When unstrained Cu2ZnGeSe4 (I-42m) is measured, the volume is 21.73 Å³/atom (diffraction). LDA predicts that stannite CZGeSe (+2% biaxial strain in the (001) plane) has a mean atomic volume of 21 Å³/atom.